{"compound": "TaNi₁₂Ge₃", "space_group": "P4/mmm", "method": "DFT (r2SCAN)", "rigidity modulus [GPa]": 86, "Young's modulus (Y) [GPa]": 228}
{"compound": "La4Ti3O12", "space_group": "R-3", "method": "r²SCANh", "mean atomic volume [Å^3/atom]": 12.2, "measured": "volume = 12.33 Å³/atom (diffraction)"}
{"compound": "Pt₄Be", "space_group": "I4/m", "method": "DFT (r2SCAN)", "mean atomic volume [Å^3/atom]": 13.9}
{"compound": "Zn₂VO₄F", "space_group": "Pmn2₁", "method": "hybrid DFT (HSE06)", "calculated electronic band gap [eV]": 5.26}
{"compound": "Na₃VCl₆", "space_group": "C2", "method": "hybrid DFT (HSE06)", "remark": "the magnetic order is undecided", "net magnetization [μB per atom]": 0.20}
{"compound": "Sr₅Cu₂O₈", "space_group": "I4/mmm", "method": "r²SCAN+U", "net magnetization [μB per atom]": 0.00}
{"compound": "Sc2WAl3", "space_group": "P4/mmm", "method": "DFT (r2SCAN)", "remark": "the magnetic order is undecided", "largest local moment [μB]": 0.18, "spontaneous magnetization [T]": 0.03, "magnitude of the spin polarisation of the Fermi-level density of states [%]": 13, "min(E_non-FM) − E_FM [meV per magnetic atom]": 0.0}
{"compound": "MgTe", "space_group": "P4₂/mnm", "method": "DFT (r2SCAN)", "net magnetization [μB per atom]": 0.00}
{"compound": "Co2Zn", "space_group": "Cmcm", "method": "DFT (r2SCAN)", "net magnetization [μB per atom]": 1.15}
{"compound": "Li₂VCl₆", "space_group": "R-3", "method": "r²SCAN+rVV10", "net magnetization [μB per atom]": 0.11}
{"compound": "ZrTaN₂", "space_group": "P6₃/mmc", "method": "DFT (r2SCAN)", "net magnetization [μB per atom]": 0.00}
{"compound": "N₂O₄", "space_group": "P2₁/c", "method": "derived from HSE06, and from the study of self-trapping (r²SCAN+rVV10, with the carrier's self-interaction removed), with any spin-orbit correction", "calculated energy gap, corrected for any spin-orbit coupling, minus the depth of the self-trapped hole (STH) state measured from the VBM [eV]": 2.28}
{"compound": "Mn₃MoN₄", "space_group": "P-43m", "method": "DFT (r2SCAN)", "largest local moment [μB]": 3.66, "spontaneous magnetization [T]": 0.00, "min(E_non-FM) − E_FM [meV per magnetic atom]": -393.1}
{"compound": "ScTiC₂", "space_group": "R-3m", "method": "DFT (r2SCAN)", "mean atomic volume [Å^3/atom]": 11.3}
{"compound": "LiTlMg₂Zn₄S₈", "space_group": "P-42m", "method": "r²SCAN+rVV10", "bulk modulus [GPa]": 64}
{"compound": "ZnBe4S5", "space_group": "I-4", "method": "DFT (r2SCAN)", "formation energy [eV/atom]": -1.17}
{"compound": "La₂Th₂O₇", "space_group": "Fd-3m", "method": "r²SCAN+rVV10", "bulk modulus [GPa]": 136}
{"compound": "beta-TeO₂", "space_group": "Pbca", "method": "HSE06+D3", "mean atomic volume [Å^3/atom]": 15.0, "measured": "volume = 15.36 Å³/atom (diffraction)"}
{"compound": "Ti₂Os₃Al", "space_group": "P-3m1", "method": "DFT (r2SCAN)", "crystallographic density D_x [g/cm^3]": 13.47, "energy above the convex hull of competing phases [meV atom⁻¹]": -2, "E_coh [eV/atom]": 6.94, "total density of states (TDOS) at E_F [per eV per atom]": 0.65}
{"compound": "CaSiTeO₆", "space_group": "P312", "method": "hybrid DFT (HSE06)", "calculated smallest direct gap [eV]": 5.79}
{"compound": "Zr₄C₂PCl₂", "space_group": "P6₃/mmc", "method": "DFT (r2SCAN)", "crystallographic density D_x [g/cm^3]": 5.14, "energy above the convex hull of competing phases [meV atom⁻¹]": 30, "E_coh [eV/atom]": 6.40, "total density of states (TDOS) at E_F [per eV per atom]": 0.29}
{"compound": "Ti₃B₂N₂", "space_group": "R-3m", "method": "DFT (r2SCAN)", "bulk modulus [GPa]": 278}
{"compound": "CsTa₆Te₁₂", "space_group": "P-1", "method": "r²SCAN+rVV10", "formation energy [eV/atom]": -0.48}
{"compound": "CaLu3CuAu3Si4", "space_group": "P63/mmc", "system": "neutral Cu vacancy", "method": "DFT (r2SCAN)", "vacancy-induced change in total magnetic moment [μB]": 0.00}